Calculated properties

Compound; Symmetry; Theory; Volume [Å³/atom]; lab value
monoclinic Ba₂Mn₂As₂O; C2/m, no. 12; r2SCAN; 23.1; -
rhombohedral TiTaC₂; R3̄m, no. 166; r2SCAN; 10.6; -
HfIr3; Pm-3m; r2SCAN; 15.3; volume = 15.13 Å³/atom (diffraction)
rhombohedral La₉Ni₂As₆Te₂; R3̄m, no. 166; r2SCAN; 29.0; -